HSEsol predicts that Cd11Zn4InNTe15 in #8 (ISPIN = 1) has an energy of formation of -0.47 eV/atom.
r2SCAN+rVV10, against HSE06's band edges gives Cd on In's site in CaIn2S4 in Fddd a defect's donor level, below the conduction-band bottom of 2.28 eV, a defect's acceptor level, above the valence-band top of 0.87 eV, a defect's deepest level, from the nearer band edge of 0.87 eV, a peak energy of the acceptor's emission of 1.58 eV and a defect's classical barrier to capture of 0.69 eV.
r2SCAN predicts that Li2Cu2SiTe3Se in #31 has a density of 5.01 g/cm³, an energy above competing phases of 67 meV/atom and a cohesive energy of 3.28 eV/atom.
r2SCAN predicts that La3Ge2Si in #63 (remark: the magnetic order is undecided) has a net moment of 0.04 μB/atom.
r2SCAN+rVV10 predicts that a (112)-oriented surface of Ba4Bi5As2 in #10 has a surface energy of 0.51 J/m2.
learned potential, on a structure that it relaxed and DFT didn't predicts that a (110)-oriented surface of CrPt4Ga2 in #72 has an adsorption energy of H by a learned potential, on a structure that it relaxed and DFT didn't of -0.44 eV, an adsorption energy of OH by a learned potential, on a structure that it relaxed and DFT didn't of -0.12 eV and an adsorption energy of H less that of OH by a learned potential, on a structure that it relaxed and DFT didn't of -0.32 eV.
PBEsol predicts that AcRu2Ge2 in #139 has a volume of 19.2 Å³/atom.
r2SCAN+rVV10 predicts that HgBeTe2 in P-4m2 has a volume of 28.1 Å³/atom.
r2SCAN gives Fe6SnSi in P4/mmm a density of 7.91 g/cm³, an energy above competing phases of 98 meV/atom, a cohesive energy of 4.51 eV/atom and a states at Fermi level of 0.63 per eV per atom.
r2SCAN gives LiCa3YMg3S8 in #166 an energy of formation of -2.06 eV/atom.
derived from HSE06, and from the study of self-trapping (r2SCAN, with the carrier's self-interaction removed), with any spin-orbit correction gives K2BeS2 in #72 a computed band gap, with any spin-orbit shift, less the depth of the self-trapped hole's level of 2.94 eV.
HSE06 with spin-orbit coupling predicts that TlBiS2 in P63/mmc has a computed band gap of 0.49 eV. Experiment gives TlBiS2 (R-3m) a band gap of 0.4 eV.
HSE06 gives orthorhombic SrCuO2 a computed band gap of 3.31 eV. In experiments on SrCuO2 (Cmcm), the optical gap is 1.42 eV (roughly, for light polarised along the Cu–O chains, at 300 K, by optical absorption and photoreflectance, on a single crystal).
HSE06 gives KBa5BiZn3Ge5O19(O2) in #4 a computed band gap of 4.32 eV.
r2SCAN+rVV10 predicts that Ac2CoSi in P63/mmc has a volume of 29.9 Å³/atom.
derived from r2SCAN, and from the RPA on the lowest face (on RPBE's orbitals, with r2SCAN's relaxation) predicts that Ca2PdO3 in Immm has a Griffith toughness by the RPA of 0.59 MPa √m.
r2SCAN predicts that HfTa2C3 in #63 has a volume of 11.5 Å³/atom.
r2SCAN+rVV10 gives Cs2Sr7 in #164 an energy of formation of 0.03 eV/atom.
HSE06 predicts that Cu3VTe4 (copper vanadium telluride) in #156 has a computed band gap of 0.00 eV.
r2SCAN predicts that La15AgO24 in #87 has a net moment of 0.00 μB/atom.
r2SCAN+rVV10 predicts that a (201)-oriented surface of PbSbTeSeI in #62 has a surface energy of 0.23 J/m2.
r2SCAN gives LaAl4 in I4/mmm (elements: metals) an energy of the cheapest swap of two unlike atoms of 3.05 eV.
HSE06 with spin-orbit coupling gives BiScS3 in #161 an excess of the least direct gap over the band gap by HSE06 with spin-orbit coupling of 0.04 eV and a narrowing of HSE06's band gap by spin-orbit coupling of 0.82 eV.
r2SCAN gives a (001)-oriented surface of CoOs2Au3Al4 in #129 (ISPIN = 1) a surface energy of 1.11 J/m2.